Relaxed structures from a DFT study of interstitial Ni in Y2O3 (Ia-3)

They can include metastable forms and reference structures, such as a clean host or a free molecule. Learned potentials proposed many of the starting structures, and made any amorphous part.

A periodic cell (NiO48Y32, charge +3, atomic moments summing to 2.8 μB), relaxed in r2SCAN with forces of up to 0.18 eV/Å left:
81
Lattice="0 0 -10.6087 0 10.6087 0 10.6087 0 0" pbc="T T T"
Y 7.912 7.606 -10.606
O 3.817 1.387 -9.567
O 6.777 3.924 -9.574
O 1.48 6.714 -9.559
O 9.096 9.241 -9.488
O 6.68 1.097 -9.153
O 0.996 3.845 -9.232
O 6.312 6.8 -9.221
O 4.242 9.13 -9.226
O 9.84 1.27 -9.09
O 3.891 4.268 -9.117
O 9.187 6.298 -9.134
O 1.299 9.64 -9.018
Y 5.271 2.704 -8.306
Y 10.568 7.772 -8.327
Y 8.062 0.003 -7.954
Y 2.315 5.316 -7.951
Y 7.552 5.313 -7.95
Ni 0.116 0.017 -7.942
Y 3.139 0.006 -7.949
Y 10.568 2.86 -7.574
Y 5.269 7.92 -7.596
O 1.305 0.985 -6.873
O 9.186 4.325 -6.764
O 3.892 6.356 -6.778
O 9.831 9.353 -6.809
O 4.241 1.496 -6.674
O 6.315 3.821 -6.68
O 0.995 6.782 -6.669
O 6.679 9.526 -6.749
O 9.108 1.381 -6.424
O 1.48 3.913 -6.344
O 6.776 6.701 -6.328
O 3.818 9.236 -6.33
Y 5.276 0.001 -5.256
Y 2.689 2.354 -5.271
Y 7.913 3.016 -5.293
Y 5.283 5.322 -5.287
Y 2.623 7.634 -5.29
Y 10.594 5.314 -5.249
Y 7.897 8.283 -5.246
Y 10.543 0.099 -5.074
O 6.796 1.371 -4.268
O 3.795 3.933 -4.258
O 9.1 6.699 -4.259
O 1.452 9.28 -4.245
O 1.076 1.56 -3.916
O 9.542 3.802 -3.919
O 4.234 6.814 -3.919
O 6.345 9.095 -3.919
O 3.931 1.061 -3.799
O 6.669 4.273 -3.813
O 1.365 6.359 -3.799
O 9.19 9.56 -3.798
Y 5.296 2.686 -2.99
Y 10.605 7.928 -2.992
Y 2.344 0.009 -2.644
Y 7.561 0.006 -2.645
Y 2.985 5.311 -2.644
Y 8.274 5.311 -2.646
Y 10.604 2.694 -2.298
Y 5.295 7.939 -2.302
O 9.189 1.062 -1.491
O 1.364 4.263 -1.492
O 6.666 6.349 -1.481
O 3.929 9.565 -1.492
O 6.345 1.529 -1.375
O 4.235 3.809 -1.373
O 9.539 6.821 -1.373
O 1.077 9.064 -1.374
O 1.452 1.345 -1.044
O 9.101 3.926 -1.031
O 3.794 6.691 -1.033
O 6.792 9.25 -1.026
Y 10.541 10.522 -0.215
Y 5.276 0.015 -0.036
Y 7.894 2.342 -0.048
Y 2.625 2.99 -0.001
Y 5.279 5.3 -0.004
Y 10.595 5.314 -0.041
Y 2.689 8.27 -0.018

A periodic cell (NiO48Y32, charge +2, atomic moments summing to 1.9 μB), relaxed in r2SCAN with forces of up to 0.13 eV/Å left:
81
Lattice="0 0 -10.6087 0 10.6087 0 10.6087 0 0" pbc="T T T"
O 3.859 1.364 -9.627
O 6.822 3.912 -9.598
O 9.119 9.23 -9.574
O 1.657 6.724 -9.426
O 1.078 3.794 -9.253
O 6.402 6.798 -9.272
O 6.699 1.007 -9.154
O 9.582 1.491 -9.24
O 9.262 6.305 -9.161
O 4.115 8.961 -9.205
O 3.968 4.223 -9.13
O 1.438 9.409 -8.991
Y 5.361 2.637 -8.334
Y 10.479 7.934 -8.296
Y 8.315 0.023 -7.96
Y 2.99 0.15 -7.996
Y 2.356 5.155 -7.957
Y 7.638 5.276 -7.994
Ni 2.675 7.958 -7.98
Y 5.475 7.973 -7.661
Y 10.596 2.664 -7.622
O 3.903 6.507 -6.963
O 1.379 1.079 -6.821
O 9.256 4.293 -6.803
O 6.691 9.603 -6.794
O 4.268 1.511 -6.703
O 6.373 3.808 -6.714
O 1.216 6.939 -6.741
O 9.549 9.109 -6.685
O 3.688 9.192 -6.523
O 9.134 1.388 -6.356
O 6.835 6.679 -6.382
O 1.49 3.934 -6.329
Y 0.013 0.003 -5.319
Y 5.31 0.025 -5.32
Y 2.659 2.312 -5.298
Y 7.981 3.004 -5.321
Y 0.015 5.319 -5.303
Y 5.354 5.296 -5.337
Y 7.964 8.31 -5.293
Y 2.693 7.637 -5.178
O 6.795 1.373 -4.301
O 3.849 3.932 -4.314
O 9.137 6.693 -4.277
O 1.517 9.247 -4.247
O 4.319 6.77 -3.958
O 6.334 9.13 -3.954
O 1.052 1.493 -3.936
O 9.607 3.833 -3.949
O 6.699 4.281 -3.858
O 3.936 1.045 -3.828
O 1.399 6.358 -3.814
O 9.238 9.575 -3.829
Y 5.329 2.652 -3.028
Y 10.604 7.971 -3.012
Y 2.316 0.029 -2.661
Y 3.03 5.269 -2.682
Y 8.331 5.298 -2.672
Y 7.622 10.607 -2.675
Y 0.016 2.646 -2.319
Y 5.352 7.939 -2.336
O 9.253 1.018 -1.489
O 1.409 4.254 -1.515
O 6.715 6.335 -1.516
O 3.949 9.552 -1.527
O 6.347 1.467 -1.397
O 4.293 3.803 -1.41
O 9.617 6.779 -1.394
O 1.024 9.136 -1.388
O 3.829 6.661 -1.098
O 6.819 9.214 -1.068
O 1.499 1.37 -1.031
O 9.161 3.926 -1.042
Y 2.652 8.269 -0.17
Y 7.989 7.599 -0.051
Y 5.337 10.595 -0.05
Y 10.605 0.003 -0.008
Y 7.974 2.296 -0.023
Y 2.689 2.988 -0.047
Y 0.03 5.275 -0.029
Y 5.331 5.293 -0.029

A periodic cell (NiO48Y32, charge +2), relaxed in r2SCAN with forces of up to 0.15 eV/Å left:
81
Lattice="0 0 -10.6087 0 10.6087 0 10.6087 0 0" pbc="T T T"
O 3.853 1.363 -9.62
O 6.821 3.913 -9.596
O 9.12 9.23 -9.574
O 1.64 6.721 -9.437
O 1.078 3.794 -9.253
O 6.4 6.801 -9.271
O 6.699 1.008 -9.153
O 9.584 1.491 -9.242
O 9.26 6.31 -9.159
O 4.118 8.972 -9.203
O 3.967 4.226 -9.131
O 1.437 9.414 -9.007
Y 5.357 2.637 -8.333
Y 10.489 7.938 -8.297
Y 8.317 0.023 -7.962
Y 2.989 0.137 -7.991
Y 2.356 5.164 -7.963
Y 7.638 5.278 -7.992
Ni 2.676 7.957 -7.98
Y 5.465 7.97 -7.657
Y 10.598 2.664 -7.623
O 3.905 6.499 -6.948
O 1.379 1.075 -6.823
O 9.257 4.293 -6.803
O 6.694 9.6 -6.797
O 4.269 1.507 -6.702
O 6.37 3.809 -6.714
O 1.219 6.93 -6.746
O 9.552 9.108 -6.685
O 3.706 9.192 -6.513
O 9.135 1.388 -6.357
O 6.831 6.679 -6.38
O 1.494 3.935 -6.334
Y 0.014 0.004 -5.319
Y 5.317 0.026 -5.318
Y 2.658 2.311 -5.3
Y 7.98 3.004 -5.325
Y 0.017 5.311 -5.299
Y 5.353 5.295 -5.331
Y 7.965 8.309 -5.293
Y 2.692 7.639 -5.184
O 6.798 1.375 -4.3
O 3.848 3.929 -4.313
O 9.138 6.69 -4.28
O 1.517 9.248 -4.248
O 4.317 6.773 -3.957
O 6.336 9.128 -3.952
O 1.053 1.494 -3.936
O 9.606 3.832 -3.95
O 6.702 4.279 -3.856
O 3.937 1.044 -3.83
O 1.399 6.358 -3.818
O 9.239 9.574 -3.829
Y 5.327 2.652 -3.027
Y 10.605 7.969 -3.012
Y 2.318 0.029 -2.661
Y 3.029 5.27 -2.685
Y 8.332 5.301 -2.671
Y 7.623 10.607 -2.675
Y 0.019 2.647 -2.32
Y 5.348 7.939 -2.334
O 9.252 1.022 -1.492
O 1.409 4.255 -1.515
O 6.714 6.335 -1.517
O 3.947 9.55 -1.524
O 6.347 1.468 -1.396
O 4.292 3.805 -1.41
O 9.617 6.779 -1.394
O 1.027 9.136 -1.391
O 3.827 6.66 -1.097
O 6.815 9.218 -1.066
O 1.499 1.371 -1.032
O 9.159 3.926 -1.044
Y 2.651 8.268 -0.163
Y 7.989 7.599 -0.053
Y 10.602 0.004 -0.015
Y 7.975 2.296 -0.022
Y 2.688 2.988 -0.045
Y 0.029 5.275 -0.027
Y 5.332 5.294 -0.028
Y 5.331 10.602 -0.049

A periodic cell (NiO48Y32, charge +1, atomic moments summing to 1 μB), relaxed in r2SCAN with forces of up to 0.28 eV/Å left:
81
Lattice="0 0 -10.6087 0 10.6087 0 10.6087 0 0" pbc="T T T"
Y 7.949 2.289 -10.606
Y 10.602 5.303 -10.594
Y 7.942 7.608 -10.606
Y 2.619 8.286 -10.602
Y 10.587 10.595 -10.595
O 3.782 1.377 -9.583
O 6.776 3.926 -9.587
O 9.098 9.217 -9.558
O 1.487 6.666 -9.541
O 9.542 1.479 -9.222
O 1.025 3.805 -9.211
O 6.319 6.8 -9.241
O 4.229 9.117 -9.233
O 6.668 1.022 -9.14
O 3.898 4.27 -9.148
O 9.207 6.332 -9.109
O 1.362 9.559 -9.102
Y 5.287 2.644 -8.432
Y 10.592 7.939 -8.299
Y 7.594 5.308 -7.986
Y 2.97 10.6 -7.974
Y 8.268 10.597 -7.958
Y 2.311 5.282 -7.923
Y 10.549 2.655 -7.62
Y 5.283 7.981 -7.636
O 1.345 1.028 -6.786
O 9.168 4.251 -6.792
O 3.935 6.377 -6.771
O 6.652 9.57 -6.784
O 4.319 1.491 -6.716
O 6.295 3.782 -6.686
O 1.025 6.784 -6.679
O 9.541 9.098 -6.684
O 6.825 6.712 -6.386
O 3.774 9.25 -6.35
O 9.084 1.365 -6.341
O 1.415 3.906 -6.315
Ni 4.843 3.023 -5.686
Y 2.403 2.242 -5.264
Y 7.961 2.978 -5.268
Y 10.557 5.319 -5.305
Y 2.607 7.624 -5.309
Y 7.949 8.312 -5.301
Y 5.278 10.57 -5.272
Y 10.54 10.561 -5.3
Y 5.382 5.526 -5.239
O 3.861 3.905 -4.334
O 1.457 9.226 -4.257
O 6.789 1.353 -4.231
O 9.076 6.68 -4.247
O 0.929 1.451 -3.893
O 9.555 3.805 -3.913
O 4.219 6.832 -3.904
O 6.322 9.087 -3.918
O 3.859 1.066 -3.823
O 6.675 4.276 -3.795
O 1.353 6.332 -3.815
O 9.205 9.545 -3.798
Y 10.59 7.938 -2.981
Y 5.313 2.634 -2.941
Y 2.974 5.304 -2.655
Y 8.292 5.301 -2.626
Y 2.268 10.59 -2.631
Y 7.602 10.587 -2.632
Y 10.563 2.648 -2.271
Y 5.276 7.969 -2.279
O 9.202 1.027 -1.474
O 1.36 4.263 -1.5
O 6.657 6.35 -1.499
O 3.895 9.568 -1.488
O 6.332 1.475 -1.362
O 4.23 3.815 -1.397
O 9.553 6.79 -1.361
O 1.017 9.102 -1.365
O 3.77 6.673 -1.055
O 1.462 1.374 -1.035
O 9.101 3.919 -1.02
O 6.771 9.222 -1.031
Y 2.612 3.005 -0.009
Y 5.274 5.319 -0.014
Y 5.28 10.59 -0.004

A periodic cell (NiO48Y32), relaxed in r2SCAN with forces of up to 0.34 eV/Å left:
81
Lattice="0 0 -10.6087 0 10.6087 0 10.6087 0 0" pbc="T T T"
Y 10.579 0.002 -10.593
Y 7.93 2.275 -10.606
Y 2.647 2.986 -10.579
Y 5.301 5.266 -10.607
Y 7.921 7.604 -10.603
Y 2.633 8.393 -10.594
Y 10.484 5.246 -10.549
O 3.8 1.351 -9.559
O 6.788 3.897 -9.564
O 9.086 9.228 -9.559
O 1.349 6.654 -9.48
O 9.534 1.483 -9.215
O 0.998 3.759 -9.191
O 6.311 6.771 -9.232
O 4.258 9.121 -9.22
O 6.666 1.013 -9.115
O 3.922 4.205 -9.078
O 9.156 6.359 -9.075
O 1.352 9.568 -9.099
Y 5.297 2.616 -8.287
Y 10.56 7.954 -8.277
Y 2.291 5.266 -7.92
Y 7.576 5.281 -7.944
Y 2.985 10.597 -7.941
Y 8.28 10.595 -7.941
Y 10.588 2.621 -7.583
Y 5.278 7.932 -7.615
O 1.361 1.008 -6.776
O 9.206 4.242 -6.792
O 3.906 6.326 -6.799
O 6.665 9.539 -6.796
O 4.25 1.462 -6.678
O 6.339 3.775 -6.675
O 1.015 6.786 -6.672
O 9.544 9.107 -6.662
O 9.095 1.351 -6.323
O 1.469 3.9 -6.317
O 6.783 6.664 -6.345
O 3.794 9.211 -6.345
Y 2.637 2.272 -5.307
Y 7.949 2.978 -5.289
Y 5.298 5.279 -5.324
Y 10.582 5.292 -5.301
Y 2.631 7.599 -5.312
Y 7.944 8.279 -5.293
Y 5.292 10.58 -5.302
Y 10.588 10.586 -5.274
O 6.79 1.348 -4.264
O 3.822 3.878 -4.304
O 9.102 6.667 -4.246
O 1.481 9.21 -4.245
O 4.262 6.781 -3.968
O 1.024 1.489 -3.908
O 9.562 3.797 -3.913
O 6.341 9.097 -3.927
O 3.908 1.012 -3.811
O 6.669 4.244 -3.813
O 1.367 6.319 -3.834
O 9.225 9.528 -3.787
Y 5.3 2.619 -3.007
Y 0.004 7.916 -2.958
Y 3.003 5.263 -2.749
Y 8.279 5.29 -2.652
Y 7.607 10.588 -2.653
Y 2.279 10.607 -2.648
Y 10.598 2.651 -2.286
Y 5.299 7.94 -2.329
O 9.225 1.036 -1.497
O 6.671 6.334 -1.495
O 3.906 9.559 -1.494
O 6.34 1.465 -1.382
O 4.264 3.756 -1.397
O 1.401 4.33 -1.409
O 9.527 6.772 -1.354
O 1.008 9.147 -1.369
O 3.859 6.65 -1.166
O 9.075 3.887 -1.053
O 1.471 1.393 -1.034
O 6.777 9.216 -1.049
Ni 2.466 5.923 -0.173
Y 5.294 10.598 -0.003

A periodic cell (NiO48Y32), relaxed in r2SCAN:
81
Lattice="0 0 -10.6087 0 10.6087 0 10.6087 0 0" pbc="T T T"
Y 5.35 10.547 -10.494
O 6.797 3.938 -9.6
O 1.491 6.688 -9.589
O 9.11 9.239 -9.573
O 3.822 1.373 -9.549
O 9.551 1.526 -9.266
O 1.072 3.806 -9.271
O 6.354 6.819 -9.247
O 4.222 9.084 -9.202
O 6.707 1.08 -9.109
O 3.931 4.27 -9.146
O 9.248 6.343 -9.135
O 1.364 9.585 -9.128
Y 5.301 2.675 -8.313
Y 0 7.964 -8.323
Y 2.988 0.012 -7.953
Y 8.32 0.022 -7.966
Y 2.315 5.313 -7.99
Y 7.617 5.316 -7.99
Y 0.01 2.672 -7.651
Y 5.31 7.97 -7.614
O 1.379 1.066 -6.815
O 9.246 4.284 -6.837
O 3.928 6.367 -6.827
O 6.693 9.59 -6.83
O 4.263 1.517 -6.695
O 6.35 3.841 -6.712
O 1.055 6.816 -6.71
O 9.583 9.138 -6.708
O 9.134 1.406 -6.379
O 1.496 3.948 -6.382
O 6.815 6.703 -6.38
O 3.825 9.253 -6.344
Y 5.333 0.024 -5.33
Y 10.607 0.025 -5.327
Y 2.646 2.343 -5.334
Y 7.976 3.031 -5.343
Y 0.01 5.325 -5.336
Y 5.313 5.351 -5.345
Y 2.658 7.634 -5.324
Y 7.98 8.314 -5.341
O 6.832 1.42 -4.323
O 3.806 3.989 -4.307
O 9.129 6.702 -4.291
O 1.488 9.246 -4.293
O 9.58 3.837 -3.952
O 6.383 9.1 -3.963
O 3.909 1.129 -3.871
O 1.025 1.521 -3.948
O 6.718 4.337 -3.875
O 4.27 6.83 -3.946
O 1.383 6.367 -3.839
O 9.241 9.58 -3.84
Y 5.321 2.789 -3.067
Y 0.001 7.968 -3.028
Y 2.231 0.021 -2.669
Y 2.996 5.344 -2.669
Y 8.324 5.326 -2.676
Y 7.61 10.606 -2.686
Ni 4.8 0.358 -2.335
Y 10.591 2.669 -2.322
Y 5.33 7.957 -2.327
O 9.202 1.056 -1.513
O 1.389 4.265 -1.525
O 6.695 6.347 -1.515
O 3.899 9.53 -1.455
O 6.269 1.441 -1.441
O 4.281 3.87 -1.415
O 9.588 6.798 -1.405
O 1.013 9.132 -1.395
O 1.45 1.394 -1.051
O 9.109 3.932 -1.059
O 3.814 6.708 -1.056
O 6.839 9.208 -1.03
Y 10.587 0.014 -0.013
Y 7.932 2.308 -0.037
Y 2.689 2.977 -0.049
Y 0.014 5.298 -0.023
Y 5.306 5.331 -0.015
Y 7.98 7.6 -0.017
Y 2.63 8.307 -0.007

A periodic cell (NiO48Y32, charge -1, atomic moments summing to 0.6 μB), relaxed in r2SCAN with forces of up to 0.23 eV/Å left:
81
Lattice="0 0 -10.6087 0 10.6087 0 10.6087 0 0" pbc="T T T"
Y 5.293 5.31 -10.581
O 3.792 1.388 -9.575
O 1.489 6.691 -9.607
O 9.089 9.248 -9.586
O 6.789 3.941 -9.538
O 1.017 3.82 -9.257
O 9.53 1.502 -9.242
O 9.221 6.346 -9.17
O 6.331 6.818 -9.225
O 4.237 9.132 -9.243
O 1.366 9.597 -9.153
O 6.653 1.06 -9.119
O 3.907 4.252 -9.111
Y 10.598 7.977 -8.405
Y 5.294 2.676 -8.292
Y 2.964 0.013 -7.968
Y 2.313 5.299 -7.976
Y 8.247 0.006 -7.949
Y 7.632 5.335 -7.944
Y 10.59 2.639 -7.635
Y 5.271 7.97 -7.625
O 1.345 1.031 -6.795
O 9.241 4.241 -6.804
O 3.919 6.363 -6.794
O 6.606 9.592 -6.787
O 4.219 1.529 -6.7
O 6.342 3.846 -6.674
O 1.091 6.69 -6.711
O 9.415 9.184 -6.682
O 9.089 1.391 -6.358
O 1.518 3.876 -6.404
O 6.772 6.715 -6.422
O 3.769 9.256 -6.362
Ni 10.355 7.752 -5.928
Y 10.57 0.01 -5.29
Y 5.252 0.051 -5.316
Y 2.638 2.32 -5.302
Y 7.93 3.006 -5.313
Y 0.062 5.193 -5.277
Y 2.641 7.633 -5.304
Y 5.361 5.398 -5.235
Y 7.766 8.268 -5.183
O 9.267 6.744 -4.411
O 6.766 1.41 -4.279
O 3.801 3.955 -4.26
O 1.51 9.27 -4.226
O 1.008 1.525 -3.928
O 9.52 3.824 -3.918
O 4.183 6.833 -3.918
O 6.217 9.278 -3.893
O 3.893 1.086 -3.808
O 6.673 4.218 -3.8
O 1.39 6.324 -3.784
O 9.181 9.601 -3.767
Y 5.284 2.676 -2.998
Y 0.011 7.984 -3.016
Y 8.231 5.431 -2.754
Y 7.566 0.037 -2.651
Y 2.305 0.026 -2.642
Y 2.995 5.318 -2.643
Y 5.378 7.897 -2.357
Y 10.561 2.676 -2.307
O 9.198 1.076 -1.489
O 1.361 4.261 -1.509
O 3.922 9.577 -1.51
O 6.317 1.516 -1.371
O 4.247 3.815 -1.365
O 6.682 6.292 -1.389
O 9.546 6.826 -1.427
O 1.031 9.141 -1.378
O 9.075 3.965 -1.065
O 1.459 1.399 -1.042
O 3.825 6.693 -1.039
O 6.787 9.233 -1.042
Y 5.283 0.003 -0.016
Y 10.574 0.019 -0.019
Y 7.929 2.345 -0.009
Y 2.635 3.004 -0.008
Y 10.58 5.312 -0.048
Y 7.935 7.608 -0.012
Y 2.66 8.319 -0.036

A periodic cell (NiO48Y32, charge -2, atomic moments summing to 1.1 μB), relaxed in r2SCAN with forces of up to 0.23 eV/Å left:
81
Lattice="0 0 -10.6087 0 10.6087 0 10.6087 0 0" pbc="T T T"
Y 5.272 0.033 -10.579
Y 2.663 8.269 -10.581
Y 8.046 2.397 -10.471
Y 10.495 5.21 -10.522
O 3.78 1.393 -9.553
O 6.664 3.931 -9.613
O 1.465 6.658 -9.555
O 9.095 9.216 -9.545
O 6.336 6.798 -9.258
O 9.616 1.362 -9.199
O 1.11 3.791 -9.223
O 4.262 9.132 -9.215
O 6.675 1.067 -9.093
O 3.907 4.286 -9.123
O 9.197 6.431 -9.102
O 1.382 9.527 -9.108
Y 5.279 2.669 -8.311
Y 10.593 7.962 -8.293
Y 2.947 0.013 -7.963
Y 7.659 5.217 -8.035
Y 2.293 5.309 -7.962
Y 8.297 10.599 -7.964
Y 10.493 2.737 -7.684
Y 5.308 7.937 -7.631
O 1.351 1.096 -6.84
O 3.921 6.349 -6.805
O 6.653 9.551 -6.811
O 4.244 1.484 -6.709
O 6.339 3.789 -6.689
O 9.195 4.32 -6.679
O 1.04 6.822 -6.676
O 9.548 9.133 -6.707
O 9.07 1.409 -6.395
O 1.462 3.962 -6.361
O 6.798 6.663 -6.376
O 3.78 9.227 -6.373
Y 2.642 2.345 -5.358
Y 5.257 0.004 -5.346
Y 10.58 0.098 -5.308
Y 5.317 5.308 -5.332
Y 10.595 5.334 -5.291
Y 2.629 7.628 -5.3
Y 7.953 8.281 -5.349
Y 7.974 2.974 -5.249
O 6.664 1.407 -4.314
O 3.794 3.951 -4.283
O 9.093 6.688 -4.26
O 1.493 9.253 -4.281
O 1.159 1.582 -3.959
O 9.252 9.445 -3.967
O 9.574 3.876 -3.923
O 4.25 6.799 -3.939
O 6.304 9.112 -3.942
O 3.918 1.04 -3.828
O 6.659 4.27 -3.814
O 1.374 6.363 -3.805
Y 5.256 2.679 -3.013
Y 10.584 7.958 -2.935
Y 2.292 0.005 -2.662
Ni 9.675 0.02 -2.657
Y 2.958 5.31 -2.656
Y 8.28 5.322 -2.662
Y 7.336 0.035 -2.638
Y 10.586 2.671 -2.361
Y 5.256 7.958 -2.303
O 1.352 4.275 -1.479
O 6.652 6.37 -1.52
O 3.93 9.596 -1.49
O 6.29 1.538 -1.362
O 4.225 3.834 -1.398
O 9.555 6.743 -1.361
O 1.181 9.024 -1.365
O 9.251 1.191 -1.329
O 9.062 3.942 -1.123
O 3.788 6.685 -1.063
O 1.505 1.366 -1.048
O 6.673 9.226 -0.994
Y 2.626 2.998 -0.02
Y 5.281 5.32 -0.016
Y 7.966 7.66 -0.048
Y 10.596 10.526 -0.03

A periodic cell (NiO48Y32, charge -2, atomic moments summing to 1.1 μB), relaxed in r2SCAN with forces of up to 0.10 eV/Å left:
81
Lattice="0 0 -10.6087 0 10.6087 0 10.6087 0 0" pbc="T T T"
Y 0.057 0.136 -10.528
Y 2.567 2.969 -10.525
Ni 5.203 7.907 -9.843
O 3.917 1.436 -9.624
O 9.107 9.283 -9.551
O 6.817 3.902 -9.544
O 1.489 6.736 -9.507
O 6.428 6.679 -9.251
O 4.093 9.246 -9.296
O 9.466 1.552 -9.21
O 0.996 3.971 -9.236
O 6.674 1.042 -9.13
O 3.929 4.265 -9.096
O 9.237 6.394 -9.135
O 1.327 9.533 -9.118
Y 5.313 2.66 -8.304
Y 10.591 7.982 -8.291
Y 2.903 0.118 -8.061
Y 8.274 0.02 -7.958
Y 7.648 5.299 -7.967
Y 2.319 5.356 -7.975
Y 0.088 2.613 -7.685
Y 5.295 8.006 -7.428
O 9.24 4.255 -6.832
O 1.378 1.013 -6.691
O 4.239 1.536 -6.696
O 6.352 3.836 -6.674
O 3.922 6.356 -6.737
O 1.033 6.822 -6.69
O 9.547 9.129 -6.665
O 6.688 9.617 -6.739
O 1.511 3.932 -6.384
O 9.123 1.382 -6.347
O 6.808 6.702 -6.322
O 3.791 9.27 -6.333
Y 0 5.301 -5.353
Y 5.273 0.046 -5.3
Y 10.597 0.004 -5.28
Y 2.636 2.339 -5.297
Y 7.973 3.005 -5.332
Y 5.286 5.308 -5.271
Y 2.634 7.623 -5.3
Y 7.98 8.327 -5.262
O 6.788 1.41 -4.281
O 3.793 3.965 -4.252
O 9.139 6.689 -4.279
O 1.49 9.227 -4.252
O 9.559 3.823 -3.956
O 1.018 1.522 -3.934
O 1.387 6.296 -3.924
O 4.257 6.831 -3.901
O 6.34 9.154 -3.935
O 3.913 1.09 -3.819
O 6.68 4.271 -3.814
O 9.233 9.572 -3.787
Y 5.273 2.692 -2.997
Y 0.083 7.912 -2.944
Y 2.28 0.04 -2.663
Y 7.641 0.043 -2.667
Y 8.3 5.328 -2.669
Y 2.933 5.396 -2.565
Y 10.603 2.684 -2.321
Y 5.32 7.983 -2.299
O 3.903 9.591 -1.559
O 9.231 1.104 -1.488
O 1.368 4.225 -1.498
O 6.69 6.337 -1.526
O 6.353 1.538 -1.406
O 4.228 3.807 -1.38
O 9.484 6.848 -1.41
O 0.945 9.291 -1.396
O 1.503 1.43 -1.116
O 9.111 3.975 -1.065
O 6.837 9.277 -1.111
O 3.922 6.713 -0.972
Y 0.066 5.424 -0.081
Y 2.497 8.272 -0.127
Y 5.304 0.041 -0.042
Y 7.96 2.339 -0.015
Y 5.325 5.221 -0.041
Y 7.979 7.669 -0.013

A periodic cell (NiO48Y32, charge -4, atomic moments summing to 2.3 μB), relaxed in r2SCAN:
81
Lattice="0 0 -10.6087 0 10.6087 0 10.6087 0 0" pbc="T T T"
Y 7.934 2.318 -10.594
Y 5.312 5.416 -10.604
Y 2.661 8.263 -10.55
O 6.811 3.955 -9.566
O 1.376 6.678 -9.602
O 3.752 1.385 -9.461
O 9.059 9.219 -9.486
O 3.966 4.134 -9.298
O 6.5 6.916 -9.272
O 9.518 1.458 -9.234
O 0.999 3.768 -9.233
O 4.242 9.177 -9.228
O 6.649 1.058 -9.108
O 9.247 6.315 -9.137
O 1.325 9.536 -9.115
Y 10.555 7.959 -8.303
Y 5.272 2.638 -8.224
Ni 4.357 5.302 -7.955
Y 7.612 5.318 -7.97
Y 2.956 10.595 -7.958
Y 8.239 10.606 -7.953
Y 2.016 5.288 -7.942
Y 5.285 7.963 -7.688
Y 10.549 2.631 -7.618
O 1.349 1.065 -6.828
O 9.231 4.285 -6.787
O 6.656 9.544 -6.785
O 4.265 1.407 -6.668
O 6.483 3.711 -6.657
O 0.981 6.81 -6.66
O 9.545 9.126 -6.698
O 3.961 6.477 -6.62
O 9.09 1.373 -6.361
O 3.755 9.217 -6.423
O 1.35 3.905 -6.286
O 6.807 6.649 -6.35
Y 2.675 2.34 -5.367
Y 0.002 0.007 -5.318
Y 5.29 5.193 -5.303
Y 7.94 8.293 -5.328
Y 7.941 2.93 -5.243
Y 10.578 5.333 -5.243
Y 5.218 10.488 -5.221
Y 2.725 7.691 -5.148
O 1.377 9.246 -4.28
O 6.77 1.307 -4.231
O 3.774 3.884 -4.222
O 9.072 6.695 -4.236
O 1.039 1.513 -3.951
O 3.884 1.068 -3.909
O 9.554 3.816 -3.907
O 4.304 6.651 -3.887
O 6.434 9.052 -3.906
O 9.207 9.627 -3.927
O 6.672 4.185 -3.78
O 1.362 6.372 -3.768
Y 5.227 2.558 -2.926
Y 10.517 8.047 -2.942
Y 3.002 5.297 -2.644
Y 8.255 5.285 -2.647
Y 7.657 10.519 -2.583
Y 2.397 10.599 -2.65
Y 5.196 8.023 -2.359
Y 0.001 2.619 -2.312
O 9.208 1.105 -1.512
O 1.388 4.206 -1.506
O 6.686 6.4 -1.542
O 6.425 1.501 -1.368
O 4.327 3.935 -1.411
O 9.601 6.675 -1.41
O 1.11 9.069 -1.377
O 3.869 9.538 -1.389
O 3.777 6.705 -1.064
O 1.374 1.332 -1.022
O 9.092 3.907 -1.049
O 6.645 9.258 -1.013
Y 5.193 0.103 -0.056
Y 2.741 2.888 -0.137
Y 8.002 7.698 -0.13
Y 10.514 10.508 -0.096
Y 10.588 5.26 -0.033
